Calculated properties

Within DFT (PBE), potassium trifluorochromate(II) [C2/m] is found to have a largest site-resolved magnetic moment of 3.04 μ_B, a μ_0M_s of 0.00 T and a lowest energy among non-FM spin configurations, referenced to FM of -9 meV per magnetic atom. In experiments on it, the ordered moment is 3.34 μB (for Cr, at 10 K, by neutron diffraction, on a polycrystal).

K₂MnCl₃ [C2/m] was studied in r2SCAN+U+rVV10, where its largest site-resolved magnetic moment equals 4.41 μ_B, its μ_0M_s equals 0.00 T and its lowest energy among non-FM spin configurations, referenced to FM equals -68 meV per magnetic atom.

V₂Mn₄BeB₂ [I4/mcm] was studied in r2SCAN meta-GGA, where its largest site-resolved magnetic moment equals 2.42 μ_B, its μ_0M_s equals 0.00 T and its absolute DOS spin polarization at EF equals 0.0 %.

Within r2SCAN meta-GGA, Fe₂SbO₆ [P4₂nm] is found to have a largest site-resolved magnetic moment of 3.83 μ_B, a μ_0M_s of 0.00 T and a lowest energy among non-FM spin configurations, referenced to FM of -32 meV per magnetic atom.

Cs₂MnFeAs₂ [P4̄m2] was studied in r2SCAN+rVV10 (remark: the magnetic order is undecided), where its largest site-resolved magnetic moment equals 3.90 μ_B, its μ_0M_s equals 0.00 T, its absolute DOS spin polarization at EF equals 0.0 % and its lowest energy among non-FM spin configurations, referenced to FM equals -248 meV per magnetic atom.

Within r2SCAN meta-GGA, Na₄HgPdF₈ [Cmmm] is found to have a largest site-resolved magnetic moment of 1.36 μ_B, a μ_0M_s of 0.00 T and a lowest energy among non-FM spin configurations, referenced to FM of -17 meV per magnetic atom.

Within r2SCAN meta-GGA, NaBiMgIrO6 [R3] is found to have a largest site-resolved magnetic moment of 1.01 μ_B, a μ_0M_s of 0.00 T and a lowest energy among non-FM spin configurations, referenced to FM of -98.6 meV per magnetic atom.

angelellite (Fe₄O₃(AsO₄)₂) was studied in r2SCAN+U, where its largest site-resolved magnetic moment equals 3.79 μ_B, its μ_0M_s equals 0.00 T and its lowest energy among non-FM spin configurations, referenced to FM equals -213 meV per magnetic atom. Measurements on it find an ordered moment of 3.34 μB (for Fe, neutron powder diffraction).

V₂(BO₃)(CO₃) [P2/c] was studied in r2SCAN meta-GGA, where its largest site-resolved magnetic moment equals 2.05 μ_B, its μ_0M_s equals 0.63 T, its absolute DOS spin polarization at EF equals 100 % and its lowest energy among non-FM spin configurations, referenced to FM equals 2.9 meV per magnetic atom.

NpB2 [P6/mmm] was studied in DFT (PBE), where its largest site-resolved magnetic moment equals 2.09 μ_B, its μ_0M_s equals 0.00 T, its absolute DOS spin polarization at EF equals 0.0 % and its lowest energy among non-FM spin configurations, referenced to FM equals -50 meV per magnetic atom. In experiments on it, the saturation moment per atom is 0.1 μB (AlB2 type, approximate, magnetization).

Co₂In₂Cr₇S₁₆ [R3m] was studied in HSE06 hybrid DFT, where its largest site-resolved magnetic moment equals 2.87 μ_B and its μ_0M_s equals 0.54 T.

Within r2SCAN+rVV10, SrFe2P2 [I4/mmm] is found to have a largest site-resolved magnetic moment of 2.37 μ_B, a μ_0M_s of 0.00 T, an absolute DOS spin polarization at EF of 0.0 % and a lowest energy among non-FM spin configurations, referenced to FM of -147 meV per magnetic atom.

Co2IO6 [P-31c] was studied in r2SCAN meta-GGA, where its largest site-resolved magnetic moment equals 2.59 μ_B, its μ_0M_s equals 0.00 T and its lowest energy among non-FM spin configurations, referenced to FM equals -9 meV per magnetic atom.

Ba4Fe3GeO12 [Im-3] was studied in DFT (PBE), where its largest site-resolved magnetic moment equals 2.86 μ_B, its μ_0M_s equals 0.55 T, its absolute DOS spin polarization at EF equals 100 % and its lowest energy among non-FM spin configurations, referenced to FM equals 40.1 meV per magnetic atom.

potassium tetrachlorochromate(II) [I4/mmm] was studied in r2SCAN meta-GGA, where its largest site-resolved magnetic moment equals 3.49 μ_B, its μ_0M_s equals 0.25 T and its lowest energy among non-FM spin configurations, referenced to FM equals 0.0 meV per magnetic atom.

Cr₈NiZn [P4mm] was studied in DFT (PBE), where its largest site-resolved magnetic moment equals 1.77 μ_B, its μ_0M_s equals 0.01 T and its absolute DOS spin polarization at EF equals 26 %.

Within r2SCAN meta-GGA, RbNa₂Mn₃P₃ [P4/nmm] is found to have a largest site-resolved magnetic moment of 3.81 μ_B, a μ_0M_s of 0.00 T and a lowest energy among non-FM spin configurations, referenced to FM of -514 meV per magnetic atom.

Within r2SCAN meta-GGA, KLaEuF₆ [P6̄] (remark: the magnetic order is undecided) is found to have a largest site-resolved magnetic moment of 6.77 μ_B, a μ_0M_s of 0.60 T and a lowest energy among non-FM spin configurations, referenced to FM of 0.0 meV per magnetic atom.

Sr₂AlOsO₆ [Cmmm] was studied in r2SCAN meta-GGA, where its largest site-resolved magnetic moment equals 1.12 μ_B and its μ_0M_s equals 0.26 T.

Within r2SCAN meta-GGA, vanadium(II) oxide [C2/m] is found to have a largest site-resolved magnetic moment of 2.10 μ_B and a μ_0M_s of 0.00 T.

Within r2SCAN+U, orthorhombic perovskite NaVF₃ is found to have a largest site-resolved magnetic moment of 2.27 μ_B, a μ_0M_s of 0.00 T and a lowest energy among non-FM spin configurations, referenced to FM of -4 meV per magnetic atom.

Ni₄H [Pm3̄m] was studied in r2SCAN meta-GGA, where its largest site-resolved magnetic moment equals 0.91 μ_B, its μ_0M_s equals 0.63 T, its absolute DOS spin polarization at EF equals 75 % and its lowest energy among non-FM spin configurations, referenced to FM equals 45 meV per magnetic atom.

Within r2SCAN meta-GGA, β-pyrochlore CsOs₂O₆ is found to have a largest site-resolved magnetic moment of 0.65 μ_B, a μ_0M_s of 0.00 T, an absolute DOS spin polarization at EF of 0.0 % and a lowest energy among non-FM spin configurations, referenced to FM of -52 meV per magnetic atom.

Within r2SCAN meta-GGA, SrV₂H₆ [Fd3̄m] is found to have a largest site-resolved magnetic moment of 1.50 μ_B, a μ_0M_s of 0.00 T and a lowest energy among non-FM spin configurations, referenced to FM of -429 meV per magnetic atom.

MnCoGe [P6₃mc] was studied in r2SCAN meta-GGA (remark: the magnetic order is undecided), where its largest site-resolved magnetic moment equals 3.54 μ_B, its μ_0M_s equals 0.00 T, its absolute DOS spin polarization at EF equals 0.0 % and its lowest energy among non-FM spin configurations, referenced to FM equals -1 meV per magnetic atom. Measurements on MnCoGe (TiNiSi type, Pnma) find a saturation moment per atom of 1.29 μB. Measurements on MnCoGe (hexagonal Ni2In-type, P63/mmc) find an ordered moment of 2.4 μB (for Mn, NMR).

Within r2SCAN+U, NaSrFeRhO₆ [R3] is found to have a largest site-resolved magnetic moment of 3.84 μ_B, a μ_0M_s of 0.00 T and a lowest energy among non-FM spin configurations, referenced to FM of -49 meV per magnetic atom.

Cr₂BeB₃ [P6₃/mmc] was studied in r2SCAN meta-GGA, where its largest site-resolved magnetic moment equals 0.39 μ_B, its μ_0M_s equals 0.00 T, its absolute DOS spin polarization at EF equals 0.0 % and its lowest energy among non-FM spin configurations, referenced to FM equals -2 meV per magnetic atom.

Within r2SCAN meta-GGA, CuFe₂CrS₅ [Pnma] is found to have a largest site-resolved magnetic moment of 3.32 μ_B, a μ_0M_s of 0.00 T and a lowest energy among non-FM spin configurations, referenced to FM of -277 meV per magnetic atom.

Within r2SCAN meta-GGA, NaCuAlF₆ [P4mm] is found to have a largest site-resolved magnetic moment of 0.73 μ_B, a μ_0M_s of 0.00 T and a lowest energy among non-FM spin configurations, referenced to FM of -48 meV per magnetic atom.

Within r2SCAN meta-GGA, Re₂MnB₂ [Immm] (remark: the magnetic order is undecided) is found to have a largest site-resolved magnetic moment of 1.66 μ_B, a μ_0M_s of 0.36 T, an absolute DOS spin polarization at EF of 2 % and a lowest energy among non-FM spin configurations, referenced to FM of 2 meV per magnetic atom.

Fe₃ScO₆ [P1̄] was studied in r2SCAN+U, where its largest site-resolved magnetic moment equals 3.92 μ_B, its μ_0M_s equals 0.00 T and its lowest energy among non-FM spin configurations, referenced to FM equals -188 meV per magnetic atom.

Within r2SCAN+rVV10, OsO₂F [Cc] is found to have a largest site-resolved magnetic moment of 0.74 μ_B, a μ_0M_s of 0.00 T and a lowest energy among non-FM spin configurations, referenced to FM of -91 meV per magnetic atom.